- ordered MnPS1.5Se1.5 in #146, biaxially strained by +3% in the (0001) plane: vdW-DF-cx maximum atom-resolved spin moment 4.285 Bohr magnetons; vs experiment: unstrained MnPS1.5Se1.5 (alloy, layered rhombohedral, MnPSe3 type, R-3): ordered moment 4.37 μB (for Mn, 15 K, neutron magnetic PDF)
- Fe2SSe in P4mm: rVV10 (remark: doubtful) incompressibility 49 GPa
- Cs2Te3 in Cmc21, +2.25% shear strain between [100] and [010]: HSE06@PBE theoretical minimum direct band gap 1.158 eV
- Pb7GeO8 in #8, fixed Sn7GeO8 cell: rev-vdW-DF2 (remark: doubtful) directionally averaged hole effective mass (harmonic mean) 3.701 m_0